- I3InLi2 (space group P-4m2), P = 4 GPa: HSE06 calculated E_g 2.57 eV
- In2Mg (space group C2/c): N12 volume 23.6 A^3/atom
- Al4As3GaP2 (space group R3m): r²SCAN m_h* (harmonic average over directions) 0.295 m_0
- Al3In2N5 (space group R-3m), under uniaxial strain of +2% in the [11-20] direction: r²SCAN c 37.59 angstrom, mass density 6.256 g cm⁻³, average nearest-neighbour interatomic distance 2.090 angstrom, shortest center-to-vertex distance in the In coordination polyhedron 2.266 angstrom, maximum distance from In to its first-shell neighbors 2.291 angstrom, avg. transverse strain ε_T -0.423 %
- ScAgCuMg (space group F-43m): PBEsol calculated E_g 0.00 eV
- C4HfMoSi2 (space group P3m1): HSE06 mean density of states in a window of roughly ±0.2 eV centred on E_F 0.196 states/eV per atom, G_VRH 35.65 GPa, VRH Young's modulus 101.0 GPa, elastic stiffness constant C11 327.7 GPa, elastic stiffness constant C12 116.3 GPa, elastic stiffness constant C13 131.1 GPa
- MgZn2SeTe2 (space group Imm2), on the lattice of CdZn2SeTe2: DD-RSH-CAM calculated E_g 2.83 eV
- BrCl4NbRb2Se (space group I4mm): PET-MAD-S 1.6 (machine-learned potential) ΔH_f -1.75 eV atom⁻¹
- Ba2Ca2SbTe2Cl (space group I4/mmm): HSE06 (remark: doubtful: the cell and its end members may not have kept one structure) energy of mixing ΔE_mix (reference states: Ba4SbTe2Cl and Ca4SbTe2Cl, both in space group I4/mmm) 47.71 meV/atom
- Nb2Ta2CN2 (space group Imm2): HSE03 mean density of states in a window of roughly ±0.2 eV centred on E_F 0.377 states/eV per atom
- Ba2STe (space group P4/mmm): PET-OMAD-S+D3(BJ) (machine-learned potential) volume 35.8 A^3/atom
- As3BiKRb3Sr4 (space group I4mm): PBEsol m_h* (harmonic average over directions) 0.855 m_0, Γ-point frequency of the computational cell's topmost phonon branch 160.1 1/cm, energy of mixing ΔE_mix (reference states: KRb3Sr4Bi4 and KRb3Sr4As4, both in space group I4mm) 8.616 meV/atom
- CdHgSe4Zn2 (space group P3m1), P = 2 GPa: HSE06 volume change -3.365 %
- Ag4SbSn (space group P4/mmm): r²SCAN+SOC ΔH_f 0.11 eV atom⁻¹
- LaNNi2P (space group Cmcm): PBEsol mean density of states in a window of roughly ±0.2 eV centred on E_F 0.666 states/eV per atom
- BiS2Tl (space group R-3m), P = 0.5 GPa: PET-OMat-S (machine-learned potential) (remark: doubtful) lattice thermal conductivity at 300 K, averaged over x, y and z 0.984 W m⁻¹ K⁻¹, κ_lat ⊥ c at 300 K 1.093 W m⁻¹ K⁻¹, lattice contribution to the c-axis thermal conductivity at 300 K 0.766 W m⁻¹ K⁻¹, average lattice thermal conductivity of the isotopically pure crystal at 300 K 0.985 W m⁻¹ K⁻¹; vs experiment: BiS2Tl (R-3m) at ambient pressure: thermal conductivity 0.875 W/(m K) (300 K)
- WSi2C3 (space group Imm2): BEEF-vdW mean density of states in a window of roughly ±0.2 eV centred on E_F 0.437 states/eV per atom
- CdS3Zn2 (space group I-4m2), biaxial ε_∥ = -1.5%, (001) plane: WC calculated E_g 1.44 eV
- CdO6PtSn2 (space group Cmmm), under uniaxial strain of -1.5% in the [001] direction: r²SCAN calculated E_g 0.00 eV
- LuAlTa2O8 (space group Imm2): HSE06 calculated E_g (direct) 4.495 eV, m_h* (harmonic average over directions) 2.183 m_0, G_VRH 100.4 GPa, VRH Young's modulus 260.9 GPa, Poisson's ratio ν_H in the Hill approximation 0.299, isotropic aggregate V_P 6.497 km/s
- TiV3C2P2 (space group P3m1): WC ΔH_f -0.89 eV atom⁻¹
- HfO4Sn (space group Cmmm), biaxial ε_∥ = -1.5%, (001) plane: DD-r²SCANH calculated E_g 5.19 eV
- MgNOSc (space group P4/mmm), +2.4% [001] uniaxial strain, lateral dimensions fixed: PBEsol strain energy 5.674 meV/atom, σ (uniaxial, tension positive) 7.295 GPa
- SrMgAuSi2 (space group F222): AM05 mean density of states in a window of roughly ±0.4 eV centred on E_F 0.235 states/eV per atom